| formula | symmetry | system | method | remark | result | measured |
|---|---|---|---|---|---|---|
| Hf8C3N3 | C2/m | - | PET-OMAD-S (machine-learned potential) | - | mean atomic volume 13.5 A^3/atom | - |
| tetragonal MnFeCo₂Ni₄ | P-4m2 | - | PBE | - | magnetic moment per atom 1.44 μ_B/atom | - |
| wurtzite ZnTe | P63mc | - | PBE | without LO-TO splitting | highest phonon wavenumber at q = 0 (without LO–TO splitting) 171 cm-1 | ZnTe (zinc blende, F-43m): highest zone-centre phonon = 177 cm⁻¹ (single crystal, 300 K, off-resonance Raman) |
| PbSi5C6 | P3m1 | - | PBEsol | - | mean atomic volume 11.5 A^3/atom | - |
| tetragonal CuAuRe₂O₈ | I-4 | - | PBEsol | - | lattice parameter a 5.565 Å; lattice constant c 10.12 Å; volumetric mass density 8.060 g/cm³; average nearest-neighbour interatomic distance 1.825 Å | - |
| LiBaH3 | Pm-3m | - | PBE0@PBE | - | computed E_g (direct) 4.189 eV | - |
| cubic LaPbAlNbO₆ | F-43m | 20 GPa | PBE | - | lattice parameter a 7.661 Å; volumetric mass density 8.303 g/cm³; average nearest-neighbour interatomic distance 2.033 Å; min. La–1NN distance 2.709 Å; maximum distance from La to its first-shell neighbors 2.709 Å; relative volume change -8.816 % | - |
| hexagonal SrZrSe₃ | P6₃/mmc | - | PBEsol | - | mean atomic volume 26.3 A^3/atom | - |
| tetragonal Mo₄O₅ | I4/m | - | PBE | doubtful: the cell's symmetry or starting geometry may have kept it from a lower structure | D(E) averaged from about 0.2 eV below to about 0.2 eV above E_F 0.683 states/eV per atom | - |
| Y2Sc3N5 | C2/m | +2% biaxial strain in the (100) plane | r²SCAN | - | computed E_g (direct) 1.125 eV | - |
| orthorhombic Ge₂N₂O | Cmc2₁ | +3% (001) biaxial strain | mBJ | - | computed bandgap energy 3.53 eV | - |
| orthorhombic Mg₂SnTe₃ | Immm | - | PBE | - | E_form -0.61 eV atom⁻¹ | - |
| rhombohedral AlIn₂GaO₆ | R3 | - | WC | - | computed bandgap energy 2.06 eV | - |
| LaYAl2O6 | I-42m | - | PBEsol | - | average electron effective mass 0.63 mₑ | - |
| NaInBr4 | P3m1 | -0.5% uniaxial strain along [11-20] | PBE+D3(BJ) | - | minimum optical phonon frequency ω_min at the Γ point (imaginary modes negative) 31.62 cm-1 | - |
| hexagonal Na₂Se | P6₃/mmc | - | PBE+D4 | - | G_H 8.98 GPa; E_VRH 24.23 GPa; elastic constant C11 47.15 GPa; elastic constant C12 39.70 GPa; elastic constant C13 13.52 GPa | - |
| Ge2BiSb3Te8 | Cm | +3% uniaxial strain along [010] | PBEsol | - | strain energy 3.420 meV/atom; σ (uniaxial, tension positive) 0.790 GPa | - |
| zinc-blende CdO | - | - | WC | - | G_H 15.83 GPa; E_VRH 45.29 GPa; elastic constant C11 118.8 GPa; elastic constant C12 104.6 GPa; elastic constant C44 26.86 GPa | - |
| Ga8Se5S3 | P3m1 | -0.5% biaxial strain in the (0001) plane | r2SCAN+D3(BJ) | - | mean atomic volume 23.3 A^3/atom | - |
| SrCl2 | I41/amd | - | PBEsol | - | mean atomic volume 36.4 A^3/atom | SrCl2 (Fm-3m): volume = 28.23 Å³/atom (diffraction) |
| orthorhombic SnPbHf₂O₆ | Amm2 | - | RPBE | - | computed E_g (direct) 2.565 eV | - |
| trigonal Pd₃CoSe₂Te₂ | P3m1 | +2.4% (0001) biaxial strain | PBEsol | - | computed bandgap energy 0.00 eV | - |
| In2Ga2Se3Te | Cm | - | PBE+D3(BJ) | - | E_form -0.44 eV atom⁻¹ | - |
| BiInSb₄Te₉ | - | 2D sheet, biaxial in-plane strain ε = +0.8% | PBE | doubtful | ionization energy 4.83 eV | - |
| trigonal Mg₃Zn₂CdS₃Se₃ | P31m | under uniaxial strain of +2.4% in the [0001] direction, other dimensions fixed | PBEsol+U | - | average electron effective mass 0.16 mₑ | - |
| trigonal Fe₂Ni | P-3m1 | - | MEAM (force field) | - | mean atomic volume 11.6 A^3/atom | - |
| stannite Cu2MnSnS4 | I-42m | +1.5% biaxial strain in the (001) plane | PBEsol | - | mean atomic volume 19.9 A^3/atom | - |
| tetragonal Ag₂Cu₂Al | I4mm | -0.8% (001) biaxial strain | PBEsol | - | out-of-plane strain normal to (001) 1.502 % | - |
| bcc Ta | - | - | revPBE | - | D(E) averaged from about 0.2 eV below to about 0.2 eV above E_F 1.367 states/eV per atom; average band velocity magnitude at E_F 5.758 10⁵ m/s | - |
| monoclinic TiGeSi | C2/c | +1.6% (001) biaxial strain | PET-MAD-S 1.6 (machine-learned potential) | - | strain energy 4.795 meV/atom; mean in-plane stress (negative in compression) 3.091 GPa | - |
| rhombohedral In₂Ga₃Sb₅ | R3m | - | WC | doubtful: it includes the strain energy of another functional's geometry | E_form -0.08 eV atom⁻¹ | - |
| trigonal Mo₂S₃Se | P3m1 | - | LDA | - | mean atomic volume 17.5 A^3/atom | - |